Simulation summary

With LDA, we obtain for FeMnSe₂ (P-4m2, #115) (-1.2% (001) biaxial strain) a total magnetic moment per atom of 0.42 μB/atom.
Calculations on Cr₃MoO₈ (P2/m, #10) (ε_[001] = -2.4%, uniaxial) with revPBE yield a total magnetic moment per atom of 0.59 μB/atom.
With LAK, we obtain for NiPt (R-3m, #166) a total magnetic moment per atom of 0.60 μB/atom. In experiments on Ni0.5Pt0.5 (alloy, Fm-3m), the saturation moment per atom is 0.22 μB (average moment per atom).
With r2SCAN, we obtain for Ag₄FeNi₃O₈ (C2/m, #12) a total magnetic moment per atom of 0.20 μB/atom.
Calculations on AsMnNa (P4/nmm, #129) (+2.4% (110) biaxial strain) with PBEsol yield a total magnetic moment per atom of 0.00 μB/atom.
Calculations on Ca₂O₉Ta₂V₂ (P-3c1, #165) with r2SCAN yield a total magnetic moment per atom of 0.00 μB/atom.
Calculations on Al₂CoCu (P4mm, #99) with LDA yield a total magnetic moment per atom of 0.12 μB/atom.
With LDA, we obtain for BrINi (R3m, #160) (+2% equibiaxial strain in (0001), other strain components zero) a total magnetic moment per atom of 0.00 μB/atom.
Calculations on ReSe₂Te₂W (P-6m2, #187) with PBE yield a total magnetic moment per atom of 0.00 μB/atom.
Calculations on Co₂Li₃O₆Ta (C2/m, #12) with PBEsol yield a total magnetic moment per atom of 0.51 μB/atom.
With r2SCAN+rVV10, we obtain for Ca₂Mn₂N (P4/mmm, #123) a total magnetic moment per atom of 0.00 μB/atom.
Calculations on BaFe₂O₆Sn (P4/mmm, #123) with PW91 yield a total magnetic moment per atom of 0.66 μB/atom.